DFT results

| crystal | symmetry | case | theory | remark | result | experiment |
|---|---|---|---|---|---|---|
| Ge2ZrTiO8 | Imm2 | - | MACE-MPA-0 (machine-learned potential) | - | mean atomic volume 10.9 A^3/atom | - |
| MoRhNi | P6_3/mmc | in the unit cell of TaRhNi | r²SCAN | - | magnetization M 0.38 Bohr magnetons per atom | - |
| RbCuTe | P63/mmc | - | r²SCAN | - | mean atomic volume 31.0 A^3/atom | - |
| PbBr3 | C2/m | +2.25% shear strain between [100] and [010] | DSH+SOC | - | computed direct gap Eg,dir 3.284 eV | - |
| In3Al3P5Bi | Cm | - | r²SCAN | - | lowest Γ-point phonon frequency excluding acoustic modes (imaginary reported as negative) 39.76 1/cm | - |
| Ta2Pd | I4/mcm | - | EAM (force field) | - | bulk modulus 224 GPa | - |
| Ca2TaN3 | C2/c | - | r2SCAN+D3(BJ)-ATM | - | formation energy -1.52 eV per atom | - |
| HfSnPtS6 | P3m1 | - | OFR2 | - | CBM effective mass 0.54 m₀ | - |
| CaY3 | P-6m2 | - | GGA-PBEsol | - | average DOS within approximately ±0.2 eV of the Fermi level 1.855 states/eV per atom; ⟨vF⟩ 1.553 10⁵ m/s; orientationally averaged unscreened plasma frequency 2.050 eV; intraband plasma energy for polarisation parallel to the basal plane 2.067 eV; free-carrier plasma energy in the c direction 2.017 eV; product of resistivity and electron mean free path, averaged over directions 23.07 10⁻¹⁶ Ω m² | - |
| PbMgC2O6 | R-3 | - | BLYP | - | elastic stiffness coefficient c33 81.03 GPa; elastic stiffness coefficient c44 27.61 GPa; polycrystalline Poisson's ratio ν (Hill average) 0.313; polycrystalline longitudinal elastic wave velocity vl 5.116 km s⁻¹; transverse wave speed cT in a polycrystalline solid 2.669 km s⁻¹; θD^el 382.5 K | - |
| ScIn2Ga2N5 | Imm2 | - | r²SCAN | - | lowest Γ-point phonon frequency excluding acoustic modes (imaginary reported as negative) 81.40 1/cm; mean κ_lat (T = 300 K) 48.02 W/m·K; mean κ_lat of the monoisotopic crystal at T = 300 K 49.52 W/m·K | - |
| Sc2InYN4 | C2/m | - | GGA-PBEsol | doubtful | static k value 49.5 | - |
| wakefieldite (yttrium orthovanadate) | - | at 6 GPa | HSE | - | computed VBM–CBM gap 4.50 eV | YVO4 (zircon, I41/amd) at ambient pressure: band gap 3.8 eV (single crystal, optical absorption and reflectance) |
| monoclinic barium bismuthate | C2/m | under biaxial strain of -1% in the (001) plane | r²SCAN | - | E_strain 1.823 meV atom⁻¹; mean in-plane normal stress in the tension-positive convention -1.805 GPa | - |
| gallium arsenide (GaAs) | P6_3/mmc | - | HSE | - | average DOS within approximately ±0.2 eV of the Fermi level 0.308 states/eV per atom | - |
| Y6Ag3AuIn2 | I4mm | - | HSEsol | - | mean atomic volume 24.0 A^3/atom | - |